DFT results

| Crystal | Space group | Case | Functional | Remark | Calculated smallest valence-to-conduction band gap at the same k-point [eV] | measured |
|---|---|---|---|---|---|---|
| marcasite FeTe$_{2}$ | - | - | PBE | doubtful: the gap is so narrow that the bands may be crossed or inverted | 0.622 | - |
| antifluorite K$_{2}$Se | Fm$\bar{3}$m, no. 225 | - | HSE06@PBE | - | 3.153 | - |
| rock-salt CsF | Fm$\bar{3}$m, no. 225 | - | GLLB-SC | - | 10.70 | - |
| hexagonal Na$_{3}$Sb | P6$_{3}$/mmc, no. 194 | +2% equibiaxial strain in (0001), other strain components zero | PBE0@PBE | - | 1.508 | Na3Sb (hexagonal, Na3As type, P63/mmc): band gap = 1.1 eV (n-type) |
| cubic BP | - | +1.5% equibiaxial strain in (110), other strain components zero | HSE06@PBE | - | 4.045 | BP (F-43m): smallest direct gap = 4.25 eV (film, photo- and electroreflectance) |
| Ba$_{2}$ZnWO$_{6}$ | Fm$\bar{3}$m, no. 225 | at a pressure of 2 GPa | WC | - | 3.142 | - |
| CdGeO$_{3}$ ilmenite | - | - | AM05 | - | 1.577 | - |
| zircon-type LuVO4 | I41/amd | - | PBE | - | 2.961 | band gap = 3.79 eV (normal-incidence reflectance maximum) |